Simulation summary

crystal	space group	system	measured	functional	remark	result
strontium yttrium iron oxide (SrYFe₂O₅)	P4/mmm, No. 123	-	-	PET-OMat-S (machine-learned potential)	-	bulk modulus B0 119 GPa
Ca₂CN₂H₂	P3̄m1, No. 164	-	-	AM05	-	mh* (harmonic average over directions) 1.423 m₀; c11 92.40 GPa; c12 28.87 GPa; c13 39.14 GPa; c33 125.1 GPa
Pb₃HgSTe₃	R3m, No. 160	-	-	LDA	doubtful: the gap is so narrow that the bands may be crossed or inverted	calculated minimum direct band gap 0.553 eV
hafnium titanium germanide (HfTi₃Ge₄)	Pmmm, No. 47	+2.25% shear, axes [100] and [010]	-	LAK	-	DOS near EF (about ±0.2 eV) 0.438 states/eV per atom
lakargiite (CaZrO₃)	-	-	volume 12.87 Å³/atom (diffraction)	WC	-	cell volume per atom 12.8 Å³/atom
tantalum molybdenum nitride (TaMoN₂)	P3̄m1, No. 164	-	-	PBEsol	-	ΔHf -0.88 eV atom⁻¹
InGaPAs	Pmm2	+0.8% biaxial strain in the (001) plane	-	PBEsol	doubtful: the gap is so narrow that the bands may be inverted	conduction-band effective mass 0.03 m₀
iron rhodium germanide (FeRh₂Ge)	Fm3̄m, No. 225	in the unit cell of FeCo₂Ge	unstrained FeRh2Ge (L21 type, tetragonally distorted, I4/mmm): saturation moment per atom 0.547 μB (77 K, in 3 kOe field, may be unsaturated)	PBEsol	-	magnetic moment per atom 0.83 μB/atom
calcium copper hafnium sulfide (CaCu₂HfS₄)	I222, No. 23	3 GPa	-	PBEsol	-	cell volume per atom 18.5 Å³/atom
CrPd₁₂ intermetallic	Im3̄, No. 204	-	-	HSE06	not the ground state; doubtful: it includes the strain energy of another functional's geometry	ΔHf 0.03 eV atom⁻¹
brookite TiO2	Pbca	-0.75% biaxial strain in the (001) plane	unstrained TiO2 (Pbca): volume 10.72 Å³/atom (diffraction)	r2SCAN	-	cell volume per atom 10.7 Å³/atom
BaAuSn₃ intermetallic	I4mm, No. 107	-	a = 4.997, c = 11.111 Å (293 K, diffraction)	r2SCAN	-	unit cell dimension a 5.060 Å; c lattice constant 11.17 Å; volumetric mass density 8.017 g/cm³; mean NN distance 2.962 Å; shortest Ba nearest-neighbour distance 3.750 Å; distance from barium to the furthest atom in its first coordination sphere 4.464 Å